{"formula": "Hg2PbP2", "sg": "P-4m2", "xc": "PET-MAD-S 1.6 (machine-learned potential)", "volume [Å3/atom]": 23.6}
{"formula": "beta-tin silicon", "xc": "GFN1-xTB (tight binding)", "volume [Å3/atom]": 16.8, "lab value": "Si (Fd-3m): volume = 20.02 Å³/atom (diffraction)"}
{"formula": "Rb3TiF7", "sg": "P4/mbm", "case": "uniaxial strain ε = -1.5% along [100]", "xc": "DFT-PBE", "volume [Å3/atom]": 18.8, "lab value": "unstrained Rb3TiF7 (P4/mbm): volume = 18.28 Å³/atom (diffraction)"}
{"formula": "CuAuSn8", "sg": "C222", "xc": "PET-OMat-S (machine-learned potential)", "volume [Å3/atom]": 25.6}
{"formula": "Na2Si2O5", "sg": "P4/mmm", "case": "+1% biaxial strain in the (100) plane", "xc": "DFT-PBE", "volume [Å3/atom]": 9.9, "lab value": "unstrained Na2Si2O5 (P21/c): volume = 13.64 Å³/atom (diffraction)"}
{"formula": "zinc metasilicate ilmenite", "xc": "DFT (r2SCAN)", "volume [Å3/atom]": 9.0, "lab value": "ZnSiO3 (C2/c): volume = 11.05 Å³/atom (diffraction)"}
{"formula": "InGa2N3", "sg": "Cm", "case": "(001) biaxial strain, ε = -3%", "xc": "GFN1-xTB (tight binding)", "volume [Å3/atom]": 13.7}
{"formula": "hcp Ta", "sg": "P63/mmc", "xc": "PET-OMAD-S (machine-learned potential)", "volume [Å3/atom]": 18.1, "lab value": "Ta (P-421m): volume = 18.34 Å³/atom (diffraction)"}
{"formula": "β-silicon nitride", "case": "(0001) biaxial strain, ε = +1%", "xc": "GFN1-xTB (tight binding)", "volume [Å3/atom]": 11.5, "lab value": "unstrained Si3N4 (P63/m): volume = 10.40 Å³/atom (295 K, diffraction)"}
{"formula": "CaAg", "sg": "Cmcm", "xc": "DFT (r2SCAN)", "volume [Å3/atom]": 26.9, "lab value": "volume = 27.05 Å³/atom (diffraction)"}
{"formula": "MgIn", "sg": "P4/mmm", "case": "+2% biaxial strain in the (110) plane", "xc": "PET-OMat-S (machine-learned potential)", "remark": "doubtful: it relaxed to a cell whose proportions differ from the given one's by over 8%", "volume [Å3/atom]": 23.8, "lab value": "unstrained MgIn (P4/mmm): volume = 23.03 Å³/atom (diffraction)"}
{"formula": "Ti8Al4CN3", "sg": "P-3m1", "case": "-2% biaxial strain in the (0001) plane", "xc": "DFT (r2SCAN)", "volume [Å3/atom]": 12.9}